Computed values

Q: What does HSE give for LiCu3TiTe4 in P-43m, cubic (+1.5% equibiaxial strain in (111))?
A: The atomic volume is 26 Å³ per atom.

Q: What does GGA-PBEsol give for BaIr2Cu in R3m, rhombohedral (-2.4% equibiaxial strain in (0001))?
A: The atomic volume is 21 Å³ per atom.

Task: estimate the GGA-PBEsol result for HgCdSe2 in R3m, rhombohedral.
Answer: atomic volume 28 Å³ per atom

Task: estimate the GGA-PBEsol result for ScBiO3 in Cc, monoclinic (+3% equibiaxial strain in (001)).
Answer: atomic volume 14 Å³ per atom
In the lab, unstrained ScBiO3 (C2) shows a volume of 13.73 Å³/atom (diffraction).

Task: estimate the PET-OMAD-S (machine-learned potential) result for RbZnLuBr6 in P312, trigonal.
Answer: atomic volume 34 Å³ per atom

Q: What does vdW-DF-cx give for Zr2Zn in P63/mmc?
A: The atomic volume is 19 Å³ per atom.

Task: estimate the r²SCAN result for CaPdAuAg in I-4m2, tetragonal.
Answer: atomic volume 19 Å³ per atom

Task: estimate the GFN1-xTB (tight binding) result for Ga4Al3PAs6 in R3m.
Answer: atomic volume 23 Å³ per atom

Task: estimate the r²SCAN result for Rb4OBrI in I4mm, tetragonal.
Answer: atomic volume 38 Å³ per atom

Task: estimate the r²SCAN result for B4P2NSb in P-4m2, tetragonal.
Answer: atomic volume 12 Å³ per atom

Q: What does SevenNet-l3i5 (machine-learned potential) give for La2Ni4AsPN2 in Amm2, orthorhombic?
A: The atomic volume is 14 Å³ per atom.

Q: What does LAK give for TiTa2Ir in P4_2/mmc, tetragonal?
A: The atomic volume is 17 Å³ per atom.

Q: What does HSE give for BeZn2Te3 in P3m1, trigonal (at 1.5 GPa)?
A: The atomic volume is 26 Å³ per atom.

Task: estimate the LDA result for Ga2Te3 in Imm2, orthorhombic.
Answer: atomic volume 29 Å³ per atom

Task: estimate the mBEEF result for Mo2Si in I4/mcm, tetragonal.
Answer: atomic volume 14 Å³ per atom

Q: What does rev-vdW-DF2 give for CS2 in Cmce, orthorhombic (at 3 GPa)?
A: The atomic volume is 20 Å³ per atom.

Q: What does MACE-MPA-0 (machine-learned potential) give for Mg3LaAl8 in P3m1?
A: The atomic volume is 20 Å³ per atom.

Q: What does HSE give for V5Fe in P4/mmm?
A: The atomic volume is 12 Å³ per atom.

Task: estimate the rVV10 result for AlPSnS in P3m1.
Answer: atomic volume 25 Å³ per atom

Q: What does r²SCAN+SOC give for AuAsTe4 in C2/m, monoclinic (at 6 GPa)?
A: The atomic volume is 25 Å³ per atom.

Q: What does TPSS give for Ni2In in Fd-3m?
A: The atomic volume is 14 Å³ per atom.
Experimentally, Ni2In (P63/mmc) has a volume of 12.97 Å³/atom (diffraction).

Task: estimate the r²SCAN result for In2Al2PSb3 in P3m1, trigonal.
Answer: atomic volume 30 Å³ per atom

Q: What does LDA give for Au2Cu2Sn in I4mm, tetragonal?
A: The atomic volume is 16 Å³ per atom.

Q: What does AM05 give for BIn3N3P in Amm2, orthorhombic?
A: The atomic volume is 15 Å³ per atom.

Q: What does LDA give for MgPtCu2 in P4/mmm, tetragonal?
A: The atomic volume is 13 Å³ per atom.

Task: estimate the r²SCAN+rVV10 result for Sr2CoZnO2Se2 in P3m1, trigonal (-1% strain applied along the [11-20] axis) (remark: not the ground state).
Answer: atomic volume 20 Å³ per atom

Q: What does GGA-PBEsol give for Ba2Cd2Au4ZnHg in C222?
A: The atomic volume is 24 Å³ per atom.

Q: What does GAM give for Ti2V2Au in I4/mmm, tetragonal?
A: The atomic volume is 16 Å³ per atom.

Task: estimate the r²SCAN result for Sr2CdCu in R3m, rhombohedral.
Answer: atomic volume 36 Å³ per atom

Q: What does r²SCAN give for Sc3Co2Ga in P4/mmm (-3.6% uniaxial strain along [001])?
A: The atomic volume is 17 Å³ per atom.

Q: What does PBE0 give for In5Ga2P7 in R3m, rhombohedral?
A: The atomic volume is 24 Å³ per atom.

Q: What does MS1 give for In2B2AsSb3 in P-4m2?
A: The atomic volume is 24 Å³ per atom.